Within GGA-PBE, ordered Sn0.5Ge0.5OS [#65] (at 16 GPa) is found to have a first-shell Ge bond distance (max.) of 1.919 Å and a relative volume variation of -11.30 %. Experimentally, ZrO2 (P21/c) has a volume of 11.70 Å³/atom (diffraction). Within GGA-PBEsol, monoclinic ZrO2 [P21/c] is found to have a volume of 11.6 Å3/atom. Ba2HfNbO6 [#123] was studied in MACE-MPA-0 (machine-learned potential), where its formation energy from the elements equals -3.20 eV per atom. Within GFN1-xTB (tight binding), ordered Sn0.125Si0.375Ge0.5 [#160] (-3.6% biaxial strain in the (10-10) plane, other dimensions held) is found to have a mean density of states in a window of roughly ±0.2 eV centred on EF of 0.080 states/eV per atom, an elastic strain energy of 36.21 meV per atom and a mean biaxial stress (tension positive) of -7.048 GPa. In experiments on unstrained HfPtSi (Pnma), the volume is 15.91 Å³/atom (diffraction). HfPtSi [#216] (+2% uniaxial strain along [001]) was studied in GGA-PBE, where its volume equals 19.1 Å3/atom. strontium hafnium selenide [#221] was studied in HSE, where its calculated bandgap energy equals 0.75 eV. Within DFT-LDA, InGa3Te4 [P3m1] (-1.6% biaxial strain in the (0001) plane) is found to have a calculated bandgap energy of 0.20 eV. Within GW (G0W0 from PBE), InAl2P3 [#156] (on the lattice of InAl2As3) is found to have a calculated lowest direct bandgap of 1.681 eV.